DFT results

crystal  space group  system  method  remark  result  observed
ScInAl2N4  C2/m, monoclinic  -  PBEsol on HSE06 bands + spin-orbit coupling  -  electron mobility at 300 K (mean over directions) 180.2 cm²/(V s); electron mobility at 300 K (in the strained plane, on average) 232.9 cm²/(V s); electron mobility at 300 K (normal to the strained plane) 74.57 cm²/(V s)  -
wurtzite indium nitride  P6_3mc, hexagonal  -  PBEsol on HSE06 bands + spin-orbit coupling  doubtful: the differences between the cells may be largely numerical noise or rounding  electron mobility at 300 K (mean over directions) 6084 cm²/(V s)  electron mobility 3200 cm²/(V s) (wurtzite)
TiPdGe  F-43m  -1.5% biaxial strain in the (110) plane  PBEsol on HSE06 bands + spin-orbit coupling  -  electron mobility at 300 K (mean over directions) 114.3 cm²/(V s); electron mobility at 300 K (in the strained plane, on average) 106.7 cm²/(V s); electron mobility at 300 K (normal to the strained plane) 129.6 cm²/(V s); hole mobility at 300 K (mean over directions) 107.2 cm²/(V s); hole mobility at 300 K (in the strained plane, on average) 140.2 cm²/(V s); hole mobility at 300 K (normal to the strained plane) 41.31 cm²/(V s)  -
yttrium nitride (YN)  P6_3/mmc, hexagonal  +3% shear deformation between [1-100] and [11-20]  PBEsol on HSE06 bands + spin-orbit coupling  -  electron mobility at 300 K (mean over directions) 158.2 cm²/(V s); hole mobility at 300 K (mean over directions) 136.1 cm²/(V s)  YN (Fm-3m): electron mobility 10.4 cm²/(V s) (film, 7.7e+19 carriers per cm³, 298 K, Hall mobility)
Be2SSe  P-4m2  at 3 GPa  PBEsol on HSE06 bands + spin-orbit coupling  -  electron mobility at 300 K (mean over directions) 783.2 cm²/(V s); electron mobility at 300 K (in the basal plane) 667.8 cm²/(V s); electron mobility at 300 K (along c) 1014 cm²/(V s); hole mobility at 300 K (mean over directions) 295.5 cm²/(V s); hole mobility at 300 K (in the basal plane) 313.3 cm²/(V s); hole mobility at 300 K (along c) 260.0 cm²/(V s)  -
AlB3N4  P-4m2, tetragonal  ε_biax = +2.4% in the (001) plane  PBEsol on HSE06 bands + spin-orbit coupling  -  electron mobility at 300 K (mean over directions) 580.6 cm²/(V s); electron mobility at 300 K (in the strained plane, on average) 671.9 cm²/(V s); electron mobility at 300 K (normal to the strained plane) 397.8 cm²/(V s)  -
zinc-blende CdTe  F-43m  -2% biaxial strain in the (111) plane  PBEsol on HSE06 bands + spin-orbit coupling  -  electron mobility at 300 K (mean over directions) 1226 cm²/(V s); electron mobility at 300 K (in the strained plane, on average) 1209 cm²/(V s); electron mobility at 300 K (normal to the strained plane) 1261 cm²/(V s); hole mobility at 300 K (mean over directions) 171.3 cm²/(V s); hole mobility at 300 K (in the strained plane, on average) 220.1 cm²/(V s); hole mobility at 300 K (normal to the strained plane) 73.69 cm²/(V s)  CdTe (F-43m): hole mobility 100 cm²/(V s) (300 K, undoped); unstrained CdTe (zincblende, F-43m): electron mobility 1050 cm²/(V s) (300 K, high purity)
Mg2SeTe  P-4m2  -  PBEsol on HSE06 bands + spin-orbit coupling  -  electron mobility at 300 K (mean over directions) 288.4 cm²/(V s); electron mobility at 300 K (in the basal plane) 279.3 cm²/(V s); electron mobility at 300 K (along c) 306.6 cm²/(V s); hole mobility at 300 K (mean over directions) 42.92 cm²/(V s); hole mobility at 300 K (in the basal plane) 53.35 cm²/(V s); hole mobility at 300 K (along c) 22.06 cm²/(V s)  -
B2NP  P-4m2, tetragonal  -  PBEsol on HSE06 bands + spin-orbit coupling  doubtful: the k-mesh, or the interpolation on it, may be too coarse  electron mobility at 300 K (mean over directions) 378.3 cm²/(V s); electron mobility at 300 K (in the basal plane) 528.1 cm²/(V s); electron mobility at 300 K (along c) 78.77 cm²/(V s); electron mobility at 300 K (in the strained plane, on average) 303.4 cm²/(V s); electron mobility at 300 K (normal to the strained plane) 528.1 cm²/(V s); hole mobility at 300 K (mean over directions) 248.3 cm²/(V s)  -
zincblende gallium nitride  -  -  PBEsol on HSE06 bands + spin-orbit coupling  -  electron mobility at 300 K (mean over directions) 2087 cm²/(V s); hole mobility at 300 K (mean over directions) 92.85 cm²/(V s)  electron mobility 760 cm²/(V s) (β, 300 K, Hall mobility, relatively pure samples), hole mobility 40 cm²/(V s) (zincblende, 8e+16 carriers per cm³, p-type, highest measured)
GaAlN2  P4/nmm, tetragonal  ε_biax = +0.8% in the (001) plane  PBEsol on HSE06 bands + spin-orbit coupling  -  electron mobility at 300 K (mean over directions) 628.2 cm²/(V s); electron mobility at 300 K (in the strained plane, on average) 776.9 cm²/(V s); electron mobility at 300 K (normal to the strained plane) 330.9 cm²/(V s); hole mobility at 300 K (mean over directions) 124.1 cm²/(V s); hole mobility at 300 K (in the strained plane, on average) 116.8 cm²/(V s); hole mobility at 300 K (normal to the strained plane) 138.6 cm²/(V s)  Al0.5Ga0.5N (alloy, P63mc): electron mobility 33.6 cm²/(V s) (film, doped, 1.4e+18 carriers per cm³, 295 K, Hall mobility, van der Pauw Hall effect); Al0.5Ga0.5N (alloy, wurtzite, P63mc): hole mobility 2.7 cm²/(V s) (film, 2.2e+17 carriers per cm³, p-type, Mg-doped, on AlN/sapphire template)
SnGeSi6  P-42m, tetragonal  -  PBEsol on HSE06 bands + spin-orbit coupling  doubtful  electron mobility at 300 K (mean over directions) 3112 cm²/(V s); electron mobility at 300 K (in the basal plane) 2448 cm²/(V s); electron mobility at 300 K (along c) 4440 cm²/(V s); electron mobility at 300 K (in the strained plane, on average) 2448 cm²/(V s); electron mobility at 300 K (normal to the strained plane) 4440 cm²/(V s); hole mobility at 300 K (mean over directions) 2172 cm²/(V s)  -
MgZn3S4  P-43m, cubic  ε_biax = -3% in the (001) plane  PBEsol on HSE06 bands + spin-orbit coupling  -  electron mobility at 300 K (mean over directions) 386.9 cm²/(V s); electron mobility at 300 K (in the strained plane, on average) 383.2 cm²/(V s); electron mobility at 300 K (normal to the strained plane) 394.3 cm²/(V s); hole mobility at 300 K (mean over directions) 44.22 cm²/(V s); hole mobility at 300 K (in the strained plane, on average) 46.15 cm²/(V s); hole mobility at 300 K (normal to the strained plane) 40.34 cm²/(V s)  -
BeZnSe2  R3m, rhombohedral  +2% strain applied along the [0001] axis  PBEsol on HSE06 bands + spin-orbit coupling  -  electron mobility at 300 K (mean over directions) 324.1 cm²/(V s); electron mobility at 300 K (along the stress) 368.3 cm²/(V s); electron mobility at 300 K (across the stress, on average) 302.0 cm²/(V s); hole mobility at 300 K (mean over directions) 122.4 cm²/(V s); hole mobility at 300 K (along the stress) 46.59 cm²/(V s); hole mobility at 300 K (across the stress, on average) 160.3 cm²/(V s)  -
SnSi7  P-4m2, tetragonal  ε_biax = +1% in the (001) plane  PBEsol on HSE06 bands + spin-orbit coupling  doubtful  electron mobility at 300 K (mean over directions) 810.3 cm²/(V s); electron mobility at 300 K (in the strained plane, on average) 1173 cm²/(V s); electron mobility at 300 K (normal to the strained plane) 85.74 cm²/(V s); hole mobility at 300 K (mean over directions) 1731 cm²/(V s); hole mobility at 300 K (in the strained plane, on average) 1849 cm²/(V s); hole mobility at 300 K (normal to the strained plane) 1495 cm²/(V s)  -
MgTe  F-43m  -3% biaxial strain in the (111) plane  PBEsol on HSE06 bands + spin-orbit coupling  -  electron mobility at 300 K (mean over directions) 335.0 cm²/(V s); electron mobility at 300 K (in the strained plane, on average) 314.2 cm²/(V s); electron mobility at 300 K (normal to the strained plane) 376.5 cm²/(V s); hole mobility at 300 K (mean over directions) 71.79 cm²/(V s); hole mobility at 300 K (in the strained plane, on average) 96.25 cm²/(V s)  -